Calculations on Zn3Hg2Se2Te3 [R3m] with PET-OMAD-S (machine-learned potential) yield an atomic volume of 28 Å³/atom.

Calculations on AlB2-type yttrium diboride with DFT-r2SCAN yield an atomic volume of 12 Å³/atom. Experimentally, it has a volume of 11.98 Å³/atom (diffraction).

Calculations on Ir7Rh2 [P-31m] with DFT-PBEsol yield an atomic volume of 14 Å³/atom.

Calculations on WCdSe4 [Pnc2] with DFT-PBEsol yield an atomic volume of 23 Å³/atom.

Calculations on IrSbP [P21/c] with PET-OMat-S (machine-learned potential) yield an atomic volume of 19 Å³/atom.

Calculations on AgAu3Sn [C2/c] with DFT-PBEsol yield an atomic volume of 18 Å³/atom.

Calculations on SnCa4P [P4/mmm] with DFT-PBEsol yield an atomic volume of 30 Å³/atom.

Calculations on In3Rh2 [P-3m1] with PET-OMAD-S (machine-learned potential) yield an atomic volume of 19 Å³/atom.

With CHGNet 0.3.0 (machine-learned potential), we obtain for NbMoO5 [P4/nmm] an atomic volume of 15 Å³/atom.

Calculations on CoRaN3 [C2/m] with DFT-PBEsol yield an atomic volume of 19 Å³/atom.

With optB88-vdW, we obtain for Bi8PdZnRh2 [I4/mmm] an atomic volume of 28 Å³/atom.

With DFT-r2SCAN, we obtain for Hf3Zr5In2Bi2 [Imm2] an atomic volume of 23 Å³/atom.

Calculations on AlBaGeF [P4/nmm] with PET-OMat-S (machine-learned potential) yield an atomic volume of 23 Å³/atom.

Calculations on Ga6Co4TiSc [Amm2] with vdW-DF-cx yield an atomic volume of 14 Å³/atom.

With HSEsol, we obtain for Ir4Ni5 [I4/mmm] an atomic volume of 12 Å³/atom.

Calculations on CsLiMgS2 [I-4m2] with DFT-HSE06 yield an atomic volume of 25 Å³/atom.

Calculations on Hf2PSe [R3m] with DFT-PBEsol yield an atomic volume of 18 Å³/atom.

Calculations on Cr6N2AsP [I-42m] with PET-OMat-S (machine-learned potential) yield an atomic volume of 11 Å³/atom.

With SevenNet-l3i5 (machine-learned potential), we obtain for PdAu6 [P4/mmm] an atomic volume of 19 Å³/atom.

Calculations on In3AuCa3SiGe [P-6] with PET-MAD-S 1.6 (machine-learned potential) yield an atomic volume of 23 Å³/atom.

With DFT-r2SCAN, we obtain for V2GaC [R-3m] an atomic volume of 12 Å³/atom.

With DFT-r2SCAN, we obtain for BiLaKCsSe4 [P2/m] an atomic volume of 34 Å³/atom.

Calculations on MgLu2B6 [P6/mmm] with r²SCAN+SOC yield an atomic volume of 11 Å³/atom.

Calculations on CoNaF3 [Cmcm] with DFT-PBEsol yield an atomic volume of 11 Å³/atom. When CoNaF3 (Pnma) is measured, the volume is 11.83 Å³/atom (293 K, diffraction).

With BEEF-vdW, we obtain for rock-salt LaTe [Fm-3m] an atomic volume of 35 Å³/atom. When it is measured, the volume is 33.11 Å³/atom (diffraction).

Calculations on SnFe3 [P63/mmc] with DFT-PBEsol yield an atomic volume of 13 Å³/atom. Experimentally, it has a volume of 13.98 Å³/atom (diffraction).

Calculations on Bi4SrBa3O10 [Pmc21] with MACE-MPA-0 (machine-learned potential) yield an atomic volume of 22 Å³/atom.

With DFT-PBEsol, we obtain for Ni3Ta [P63/mmc] an atomic volume of 12 Å³/atom. As measured, Ni3Ta (Pmmn) has a volume of 12.22 Å³/atom (diffraction).

Calculations on Bi3Te4 [Cmmm] with DFT-PBEsol yield an atomic volume of 35 Å³/atom.

With DFT-PBEsol, we obtain for Sr4Se3Te [Pmmm] an atomic volume of 31 Å³/atom.

With DFT-PBEsol, we obtain for Al2NiSr [Cmcm] an atomic volume of 20 Å³/atom.

Calculations on Rb2AuBr4 [P4/mmm] with DFT-PBEsol yield an atomic volume of 36 Å³/atom.